How well do first-principles methods describe zinc-blende BeS (F-43m)?

Band gap. Calculations give 4.36 eV with mBJ, 3.15 eV with PBE, 2.86 eV with PBEsol+D3(BJ)-ATM, 4.59 eV with GW (G₀W₀@LDA), 5.06 eV with r2SCAN0, on the r2SCAN structure, 4.87 eV with GW (G₀W₀@r2SCAN), 4.78 eV with PBE0, 4.41 eV with GW (G₀W₀@PBE), 3.60 eV with r2SCAN, 4.36 eV with GW (G₀W₀@PBEsol), 2.91 eV with PBEsol, 4.08 eV with HSE06, 3.33 eV with RPBE and 2.90 eV with LDA. Measurements give 5.5 eV.

Bulk modulus. Calculations give 92.64 GPa with PET-OMAD-S (machine-learned potential), 96.94 GPa with PBEsol, 100.3 GPa with r2SCAN+D4, 98 GPa with HSE06, 92.96 GPa with PBE, 97 GPa with r2SCAN, 95.36 GPa with PET-MAD-S 1.6 (machine-learned potential), 92.9 GPa with PET-OMat-S (machine-learned potential), 99 GPa with r2SCAN+rVV10, 102 GPa with the RPA on the bulk modulus (on r2SCAN's orbitals), 102 GPa with AFQMC on the volume (with the RPA's size correction and r2SCAN+rVV10's curve), 100.8 GPa with AFQMC and 94.38 GPa with AM05. Experiment gives 105 GPa.

Density. Calculations give 2.38 g/cm³ with HSE06, 2.36 g/cm³ with r2SCAN, 2.352 g/cm³ with PBE, 2.38 g/cm³ with r2SCAN+rVV10, 2.406 g/cm³ with PBEsol, 2.396 g/cm³ with r2SCAN+D3(BJ) and 2.47 g/cm³ with HSE06+D3. Experiment gives 2.37 g/cm³ (cubic, theoretical density) and 2.36 g/cm³ (cubic, 298 K).

Formation energy. Calculations give -1.178 eV/atom with vdW-DF3-opt2, -1.153 eV/atom with MACE-MPA-0+D3(BJ) (machine-learned potential), -1.397 eV/atom with RPA@r2SCAN, -1.071 eV/atom with PBE, -1.198 eV/atom with PBE0, -1.284 eV/atom with r2SCAN0, -1.146 eV/atom with LDA, -1.23 eV/atom with MS2, -1.197 eV/atom with HSE06, -1.193 eV/atom with LAK, -1.3 eV/atom with the RPA on formation and cohesion (on PBEsol's orbitals), -1.083 eV/atom with BEEF-vdW, with its ensemble's spread, -1.091 eV/atom with PBE+D3 and -1.101 eV/atom with PBEsol. Measurements give -233 kJ/mol, or -1.21 eV/atom (formation enthalpy, 298 K, thermochemical tables), -56.1 kcal/mol, or -1.22 eV/atom (formation enthalpy, sphalerite, powder) and -234 kJ/mol, or -1.213 eV/atom (formation enthalpy, 298 K).

Lattice constant a. Calculations give 4.849 Å with MS2, 4.84 Å with PBEsol, 4.853 Å with vdW-DF3-opt2, 4.876 Å with PBE, 4.869 Å with r2SCAN, 4.797 Å with HSE06+D3, 4.858 Å with r2SCAN+rVV10, 4.898 Å with B3LYP, 4.855 Å with PBE0, 4.853 Å with HSE06, 4.796 Å with LDA, 4.867 Å with r2SCANh, 4.831 Å with HSEsol and 4.894 Å with LAK. In the lab it is 4.865 Å (sphalerite, 298 K) and 4.85 Å (zincblende, 298 K).

Cohesive energy. Calculations give 4.47 eV/atom with PBE, 4.4 eV/atom with diffusion Monte Carlo, on the r2SCAN structure, 4.571 eV/atom with AFQMC, 4.29 eV/atom with RPA, on the r2SCAN structure, 4.58 eV/atom with AFQMC on cohesion (with the RPA's size correction), 4.24 eV/atom with the RPA on formation and cohesion (on PBEsol's orbitals), 4.59 eV/atom with AFQMC, on the r2SCAN structure, 4.72 eV/atom with r2SCAN+rVV10, 4.29 eV/atom with the RPA on formation and cohesion (on r2SCAN's orbitals), 4.41 eV/atom with diffusion Monte Carlo on cohesion (with LDA's fixed nodes) and 4.6 eV/atom with r2SCAN. Measurements give 824 kJ/mol, or 4.27 eV per atom (heats of formation).